* HfTaNb (I4mm, #107): PBEsol elastic-constant Debye temperature TD 240.6 K; vs observed: HfTaNb (alloy, Im-3m): Debye temperature = 189 K (calorimetric, relaxation calorimetry)
* ZnSc2SSe3 (P1, #1): PET-OMat-S (machine-learned potential) bulk elastic modulus 24 GPa
* coesite (SiO2), (100) plane strained biaxially by -1.2%: PET-OMAD-S (machine-learned potential) total energy per atom referenced to zero strain 2.043 meV per atom, average in-plane normal stress (+ tensile, − compressive) -2.340 GPa
* In2GaAlP3As (Cm, #8), at the lattice parameters of In2GaAlP3Sb: r²SCAN mean NN distance 2.491 angstrom, avg. NN distance at the As site (4 neighbors) 2.575 angstrom